First-principles data

Ca1 O6 Sn1 Ti2 [#107] by r2SCAN -> V/N 13 A^3/atom
CuMg2GaS4 [I-4] by r2SCAN -> V/N 21 A^3/atom
V3Sn [Cmcm] by r2SCAN -> V/N 16 A^3/atom [measured: V3Sn (Pm-3n): volume 14.99 Å³/atom (diffraction)]
Au12 Bi16 Ge1 La11 [#1] by HSEsol -> V/N 27 A^3/atom
Ca7 Mg4 O12 Sr1 [#156] by revTPSS -> V/N 13 A^3/atom
Ag2 Ge1 Mg1 Te4 [#82] by r2SCAN -> V/N 32 A^3/atom
Bi1 Co7 Si16 [#225] by r2SCAN -> V/N 14 A^3/atom
Cr1 Ga16 Pb7 Se16 Te16 [#5] by HSEsol -> V/N 29 A^3/atom
Bi1 La2 N1 [#11], without spin polarization by r2SCAN -> V/N 28 A^3/atom
Ag1 In3 Sb2 Te2 [#115] by HSE06 -> V/N 35 A^3/atom
Ag1 Hg2 [#140] by r2SCAN+rVV10 -> V/N 22 A^3/atom
Ba7 O48 Rb1 Ta16 [#162] by r2SCANh -> V/N 16 A^3/atom
In1 N1 V2 [#194] by r2SCAN -> V/N 14 A^3/atom
Y11RuF36 [P1] by r2SCAN -> V/N 11 A^3/atom
Co1 Dy1 Si1 [#62] by r2SCAN -> V/N 17 A^3/atom [measured: volume 16.86 Å³/atom (diffraction)]
Sc11Ga20NbO48 [F222] by r2SCAN -> V/N 11 A^3/atom
As1 Na1 Sr1 [#189] by r2SCAN -> V/N 27 A^3/atom [measured: volume 27.04 Å³/atom (diffraction)]
Mg2Ag6Ga [P42/mnm] by LDA -> V/N 16 A^3/atom
Al1 Au1 Y1 [#62] by r2SCAN -> V/N 21 A^3/atom
Ho1 Te2 Tl1 [#166] by r2SCAN+rVV10 -> V/N 34 A^3/atom
N2 Sc2 Zr1 [#71] by r2SCAN+rVV10 -> V/N 14 A^3/atom
Ca1 La8 O26 Si6 Sr1 [#143] by r2SCAN -> V/N 14 A^3/atom
plutonium monosilicide [#62] by r2SCAN -> V/N 22 A^3/atom [measured: volume 21.85 Å³/atom (diffraction)]
Ni7O8 [Fm-3m] by r2SCAN+U -> V/N 10 A^3/atom